DFT results

With DFT (r2SCAN), we obtain for monoclinic BaAu2(SO4)4 (#12) (at 300 K) a 90% thermal conductivity accumulation frequency of 331 cm^-1.

Calculations on hexagonal TaFeB4 (#191) with DFT (r2SCAN) yield a volume dependence of the magnetic moment, ∂ln m/∂ln V of 1.94.

As measured, CuFeO2 (R-3m) has a volume of 11.41 Å³/atom (diffraction). With HSEsol, we obtain for delafossite CuFeO2 (R-3m) a volume per atom of 11.1 Å³/atom.

With DFT (r2SCAN), we obtain for La2YPt2AgIn3 (Amm2) an electric field gradient V_zz at Pt of 42.3 ×10²¹ V/m² and a η_Q(Pt) of 0.03.